La2HfN2S2 in I4/mmm
functional: PBEsol
energy of formation: -2.02 eV per atom

NaBaPbNbO6 in F-43m
functional: HSE06
density: 6.667 g/cm³
mean distance to the nearest neighbour: 2.173 Å
lattice constant a: 8.215 Å
mean distance from the Ba site to its 12 nearest neighbours: 2.906 Å

InBi (indium bismuthide) in P4/nmm, (110) biaxial strain, ε = +0.8%
functional: LDA
energy relative to the unstrained cell: 0.846 meV/atom
mean in-plane stress, positive in tension: 0.534 GPa

C4N5S3 in P-1
functional: rVV10
volume: 13.5 Å³ per atom
experiment: volume 14.26 Å³/atom (293 K, diffraction)

CdZn3S3Se in Amm2
functional: r2SCAN
volume: 21.7 Å³ per atom

Hf2ZrS4Se2 in P-3m1
functional: r2SCAN+D3(BJ)
computed band gap: 0.42 eV

Y6FeAs2 in P-62m
functional: PBEsol
density: 5.810 g/cm³
mean distance to the nearest neighbour: 2.926 Å
lattice constant a: 7.809 Å
lattice constant c: 4.000 Å
mean distance from the As site to its 9 nearest neighbours: 3.072 Å

Sr2FeCuP2 in P-6m2
functional: r2SCAN+SOC
remark: not the ground state
net moment: 0.52 μB per atom

Tl2LiMnH6 in P-3m1, at 6 GPa
functional: r2SCAN
volume: 10.6 Å³ per atom

CaGe4O9 in C2, (010) biaxial strain, ε = +1%
functional: rigid-ion Morse (force field)
energy relative to the unstrained cell: 1.790 meV/atom
mean in-plane stress, positive in tension: 2.263 GPa

Ag2BiF8 in C2/m
functional: r2SCAN+D3(BJ)
energy of formation: -1.67 eV per atom

YIrAl6 in P4/mmm
functional: LDA
volume: 18.1 Å³ per atom